DFT results

## PbCaSn2O6 (P4/mmm)
LDA results
lowest optical phonon frequency at Γ (imaginary shown as negative): -141.5 cm-1

## Ir3Al (P-3m1)
LDA results
remark: doubtful: it includes the strain energy of another functional's geometry
formation energy per atom: -0.30 eV/atom

## AlPS2Te2 (C2, no. 5)
LDA results
remark: doubtful: it includes the strain energy of another functional's geometry
formation energy per atom: -0.28 eV/atom

## Ba2InTaO6 (P4/mmm)
PBEsol results
mean atomic volume: 14.2 Å^3/atom

## ZrGeO4 (Cmmm)
PBEsol results
hole eff. mass (directional harmonic avg.): 1.681 m_e
G_Hill: 107.0 GPa
Young's modulus E in the Hill approximation: 275.9 GPa
Voigt-Reuss-Hill Poisson ratio ν_VRH: 0.289
longitudinal wave velocity of the polycrystalline aggregate: 7.977 km s⁻¹

## Al3YO6 (C2/m, no. 12), -3.6% (001) biaxial strain, out-of-plane dimension fixed
GLLB-SC results
remark: doubtful
hole eff. mass (directional harmonic avg.): 1.584 m_e

## Mo4InSe8 (F-43m)
PET-OMat-S (machine-learned potential) results
remark: without LO-TO splitting
highest-frequency Γ mode without LO–TO splitting: 312 cm-1

## SnGe2S3 (Cm, no. 8)
PET-OMAD-S (machine-learned potential) results
G_Hill: 21.95 GPa
Young's modulus E in the Hill approximation: 55.97 GPa
Voigt-Reuss-Hill Poisson ratio ν_VRH: 0.275
longitudinal wave velocity of the polycrystalline aggregate: 3.871 km s⁻¹
aggregate shear-wave velocity VS: 2.158 km s⁻¹
Debye temperature from elastic constants: 258.7 K

## Ge2SSe, sheet, +2% biaxial strain in its plane
LDA results
CBM depth below vacuum: 3.69 eV

## tetragonal perovskite NbKO3, uniaxial [100] strain of +1.6%
r2SCAN+D3(BJ) results
remark: without LO-TO splitting
highest-frequency Γ mode without LO–TO splitting: 592 cm-1
experiment: unstrained NbKO3 (orthorhombic perovskite, Amm2): highest zone-centre phonon = 600 cm⁻¹ (ceramic, 300 K, Raman)

## Al4CuCdO8 (F-43m, no. 216), biaxially strained by +1% in the (001) plane
SevenNet-0 (machine-learned potential) results
mean atomic volume: 10.4 Å^3/atom

## YScO3 (P3m1, no. 156), P = 10 GPa
SevenNet-0 (machine-learned potential) results
mean atomic volume: 11.9 Å^3/atom

## MgCaNF (I-4m2, no. 119)
PBE results
formation energy per atom: -1.78 eV/atom

## Ti2ZrSr3O9 (P-3m1, no. 164), biaxially strained by +1.5% in the (11-20) plane
PET-OMAD-S (machine-learned potential) results
energy relative to the unstrained structure: 5.423 meV per atom
average in-plane stress (σxx + σyy)/2 (tensile > 0): 4.523 GPa

## Fe (I4/mmm, no. 139), uniaxial [001] strain of +1.2%
MACE-MPA-0 (machine-learned potential) results
mean atomic volume: 10.4 Å^3/atom
experiment: unstrained Fe (Im-3m): volume = 11.64 Å³/atom (10 K, diffraction)

## ZnGeN2 (P-6m2, no. 187)
r2SCAN+D3(BJ) results
remark: doubtful
average DOS within approximately ±0.2 eV of the Fermi level: 0.315 states/eV per atom